First-principles data

Task: estimate the MACE-MPA-0 (machine-learned potential) result for Ta3VC2 (space group P63/mmc) (remark: without LO-TO splitting).
Answer: top zone-centre optical mode 647 1/cm

Task: estimate the PET-OMAD-S (machine-learned potential) result for ordered Ga₀.₈In₀.₂As (space group R3m) (remark: without LO-TO splitting).
Answer: top zone-centre optical mode 263 1/cm

Q: What does PBEsol give for NaCl-type InTe (at 2 GPa) (remark: without LO-TO splitting)?
A: The top zone-centre optical mode is 100 1/cm.

Task: estimate the vdW-DF-cx result for GaN (remark: without LO-TO splitting).
Answer: top zone-centre optical mode 660 1/cm
Experiment gives it a highest zone-centre phonon of 692 cm⁻¹ (300 K, inelastic x-ray scattering).